Simulation summary

Experiment gives YTaO4 (C2/c) a band gap of 5.0 eV (transmittance). HSE06@PBE predicts that M'-type yttrium tantalate has a theoretical smallest direct gap of 6.313 eV.

r²SCAN predicts that a (0 1 0)-oriented marcasite-type ruthenium diarsenide surface (film 15.4 angstroms in thickness) has a theoretical smallest direct gap of 0.480 eV.

In the lab, GaN (F-43m) shows a band gap of 3.28 eV (zincblende). GLLB-SC predicts that zinc-blende gallium nitride in F-43m, no. 216 has a theoretical smallest direct gap of 3.008 eV.

GGA-PBEsol gives Cs2 Hf1 S3 in P2_1/m, no. 11 a theoretical smallest direct gap of 1.453 eV.